| compound | space group | system | method | remark | result | lab value |
|---|---|---|---|---|---|---|
| BPO4 | #1 | biaxial ε_∥ = -3%, (001) plane | HSE06@PBE | - | calculated E_g (direct) 7.834 eV | - |
| Ag4SeTe | #7 | - | PBEsol | - | cell volume per atom 20.7 Å³ per atom | - |
| Al4TeSe2S | - | freestanding sheet | WC | - | calculated band gap 1.58 eV | - |
| Ag6Ti2MnF18 | #164 | - | PBE+U | - | total magnetic moment per atom 0.11 Bohr magnetons per atom | - |
| HfSnO4 | #65 | biaxial ε_∥ = +2.4%, (001) plane | PBEsol | - | strain energy E_s 14.07 meV per atom; avg. in-plane stress (+ = tension) 7.684 GPa | - |
| In2SiS | R3m | - | r2SCAN+SOC | - | average DOS within approximately ±0.2 eV of the Fermi level 0.139 states/eV per atom | - |
| Sr2MgWO6 | #124 | - | HSE06@PBE | - | calculated band gap 3.31 eV | Sr2MgWO6 (phase not stated): optical gap 3.6 eV (absorption onset, approximate) |
| In2GaAlN4 | #6 | - | optB88-vdW | - | E_form -0.58 eV/atom | - |
| Sc4HfGeSi2O14 | #8 | at the lattice parameters of In4HfGeSi2O14 | rSCAN | - | average electron effective mass 2.23 m_e | - |
| PdHf2 | #225 | at the lattice parameters of PdAl2 | PBEsol | without LO-TO splitting | ω_max(Γ) 231 cm⁻¹ | - |
| cubic BaSnO3 | #221 | +3% biaxial strain parallel to (111), zero out-of-plane strain | r2SCAN | doubtful | strain energy E_s 26.84 meV per atom | - |
| C | #206 | biaxial ε_∥ = +1.2%, (110) plane | r2SCAN | - | mass per unit volume 3.486 g/cm^3; average nearest-neighbor distance 1.455 Å; minimum first-shell distance around C 1.452 Å; maximum first-shell C–neighbour separation r_max 1.651 Å; perpendicular strain ε_⊥ along the (110) normal -0.087 % | unstrained C (phase not stated): density 3.5 g/cm³ (293 K, higher of two allotrope values) |
| baddeleyite-type TiO2 | P21/c | - | PBEsol | - | average of the 7 shortest interatomic distances from the Ti site 2.018 Å | - |
| MoPb2 | #180 | - | r2SCAN | - | E_form 0.70 eV/atom | - |
| MoSSe | #8 | - | PBE+D3(BJ) | - | calculated band gap 0.72 eV | MoSSe (Janus 1H monolayer, P3m1): optical gap 1.75 eV (monolayer, 77 K, photoluminescence) |
| CoNiSi4 | R-3m | +3% biaxial strain in the (0001) plane | vdW-DF-cx | - | average DOS within approximately ±0.2 eV of the Fermi level 0.220 states/eV per atom; strain energy E_s 22.62 meV per atom; avg. in-plane stress (+ = tension) 8.680 GPa | - |
| SnO2 | #181 | - | r2SCAN | - | cell volume per atom 22.8 Å³ per atom | SnO2 (P42/mnm): volume 11.92 Å³/atom (diffraction) |
| CdAl4O7 | C2/c | +1.2% uniaxial strain along [100] | PBE0@PBE | - | calculated band gap 5.61 eV | - |
| NiTl4 | Im-3m | at 2 GPa | PBEsol | - | a 6.238 Å; mass per unit volume 11.99 g/cm^3; average nearest-neighbor distance 2.701 Å; average of the 8 shortest interatomic distances from the Ni site 2.701 Å | - |
| SnSi3C2Ge2 | #6 | under 5 GPa | GFN1-xTB (tight binding) | doubtful: it relaxed to a cell whose proportions differ from the given one's by over 8% | cell volume per atom 15.2 Å³ per atom | - |
| BaMn2V2O8 | R-3 | - | PBE+U | - | total magnetic moment per atom 0.00 Bohr magnetons per atom | - |
| GeSi11 | #5 | - | SCAN | - | hole eff. mass (directional harmonic avg.) 0.220 m_e | - |
| VTaO4 | #65 | at the lattice parameters of CrTaO4 | PBE | - | average DOS within approximately ±0.2 eV of the Fermi level 0.605 states/eV per atom; spin polarization ratio near the Fermi energy 96.25 %; VRH shear modulus G 87.01 GPa; E_VRH 231.2 GPa; maximum spin magnetic moment on a single atom 1.766 μ_B; ν_VRH 0.329 | - |
| SnSi3C4 | #215 | biaxial ε_∥ = -0.5%, (111) plane | PBEsol | - | hole eff. mass (directional harmonic avg.) 0.592 m_e; strain energy E_s 0.944 meV per atom; avg. in-plane stress (+ = tension) -2.536 GPa | - |
| PbO | - | freestanding sheet, biaxial strain ε_∥ = +1% | MACE-MPA-0 (machine-learned potential) | - | lowest optical phonon frequency at Γ (imaginary shown as negative) 72.78 cm⁻¹ | - |
| t-Te | - | under 1.5 GPa | LDA | - | cell volume per atom 31.0 Å³ per atom | Te (P3221) at ambient pressure: volume 33.77 Å³/atom (diffraction) |
| AuAgCd2 | #225 | - | PBE | - | cell volume per atom 19.4 Å³ per atom | volume 18.35 Å³/atom (diffraction) |
| CdPbSTe | #160 | - | PET-OMAD-S (machine-learned potential) | - | lowest optical phonon frequency at Γ (imaginary shown as negative) 63.95 cm⁻¹ | - |
| orthorhombic ZnSiN2 | - | [100] axis strained uniaxially by +1.5% | PBE | - | calculated band gap 3.50 eV | - |
| In2BNAs2 | #156 | - | PBEsol | - | E_form 0.00 eV/atom | - |
| CoNi2Al | #160 | - | EAM (force field) | doubtful: it relaxed to a cell whose proportions differ from the given one's by over 8% | bulk modulus B 117 GPa | - |
| YSc3In3N7 | #160 | - | SCAN | - | average electron effective mass 0.54 m_e | - |